{"formula": "ScGe2BiTe5", "sg": "P3m1", "xc": "LDA", "theoretical smallest direct gap [eV]": 0.733}
{"formula": "Nb5Te4", "sg": "I4/m", "case": "+0.5% biaxial strain in the (001) plane", "xc": "PET-OMAD-S (machine-learned potential)", "volume [Å³/atom]": 21, "experimental value": "unstrained Nb5Te4 (I4/m): volume = 21.63 Å³/atom (diffraction)"}